DFT results

Within PBE, ScCuMn2S4 in #123 is found to have an atomic volume of 16.1 Å3/atom.
SiC in #187 was studied in rev-vdW-DF2, where its atomic volume equals 9.1 Å3/atom. Experimentally, SiC (27-layer polytype, R3m) has a volume of 10.34 Å³/atom (diffraction).
Within PBEsol, TiTa2Si6 in #21 (+0.8% uniaxial strain along [100]) is found to have an atomic volume of 14.2 Å3/atom.
ordered W0.5Mo0.5N in #187 (P-6m2 order with 6% unlike pairs) was studied in PET-OMAD-S (machine-learned potential), where its atomic volume equals 9.9 Å3/atom.
ScSe in P-3m1 was studied in PBE+D3(BJ), where its atomic volume equals 21.7 Å3/atom. In the lab, ScSe (Fm-3m) shows a volume of 20.09 Å³/atom (diffraction).
ordered BaSe0.5S0.5 in #123 (+3.6% biaxial strain in the (001) plane) was studied in PBEsol, where its atomic volume equals 35.8 Å3/atom.
Te-I was studied in PBE, where its atomic volume equals 34.8 Å3/atom. As measured, it has a volume of 34.00 Å³/atom (diffraction).
Within r2SCAN, B3P2As in #44 is found to have an atomic volume of 12.3 Å3/atom.
Within PBE, Sc3NiB4 in Immm is found to have an atomic volume of 13.0 Å3/atom.
CuZn2GaS4 in #121 was studied in PBEsol, where its atomic volume equals 18.8 Å3/atom. Experimentally, CuZn2GaS4 (I-42m) has a volume of 19.03 Å³/atom (299 K, diffraction).
La2ScTiO6 in #123 (at 6 GPa) was studied in PBE, where its atomic volume equals 12.5 Å3/atom.
Within optB88-vdW, MoO3 in #63 is found to have an atomic volume of 12.8 Å3/atom. When MoO3 (Pnma) is measured, the volume is 12.69 Å³/atom (diffraction).
BiTaTe4 in #31 (-1.6% biaxial strain in the (001) plane) was studied in CHGNet 0.3.0+D3(BJ) (machine-learned potential), where its atomic volume equals 29.4 Å3/atom.
Within PET-MAD-S 1.6 (machine-learned potential), Ba3SrNb2O9 in #164 is found to have an atomic volume of 15.7 Å3/atom. Experiment gives Ba3SrNb2O9 (P63/mmc) a volume of 16.33 Å³/atom (diffraction).
Within SevenNet-l3i5 (machine-learned potential), wurtzite CdSe in #186 is found to have an atomic volume of 30.0 Å3/atom. In the lab, it shows a volume of 28.05 Å³/atom (diffraction).
Within r2SCAN, FeAsI in #31 is found to have an atomic volume of 19.6 Å3/atom.
Within MACE-MPA-0 (machine-learned potential), CdZnO2 in P1 (Cm order with 58% unlike pairs) is found to have an atomic volume of 14.5 Å3/atom.
Within PET-OMat-S (machine-learned potential), ZrW3Si2Ge2 in #25 (remark: doubtful: it relaxed to a cell whose proportions differ from the given one's by over 8%) is found to have an atomic volume of 16.4 Å3/atom.
Mo3ReS4Se4 in #156 (at 4 GPa) was studied in PBE+D3(BJ), where its atomic volume equals 17.2 Å3/atom.
Al2Cu in P-3m1 (-1% biaxial strain in the (0001) plane) was studied in PBEsol, where its atomic volume equals 14.1 Å3/atom. Experiment gives unstrained Al2Cu (I4/mcm) a volume of 14.96 Å³/atom (diffraction).
Within revPBE+D3(BJ), wurtzite ZnS in P63mc is found to have an atomic volume of 19.2 Å3/atom. Experimentally, it has a volume of 19.81 Å³/atom (diffraction).
Within PBE+rVV10L, Zn2NCl in P3m1 is found to have an atomic volume of 17.0 Å3/atom.
Within MACE-MPA-0+D3(BJ) (machine-learned potential), buetschliite (K2CaC2O6) (+1.5% uniaxial strain along [1-100]) is found to have an atomic volume of 14.1 Å3/atom. Measurements on unstrained K2CaC2O6 (R-3m) find a volume of 13.76 Å³/atom (diffraction).
Within PBEsol, CoPdSi2 in #4 is found to have an atomic volume of 12.2 Å3/atom.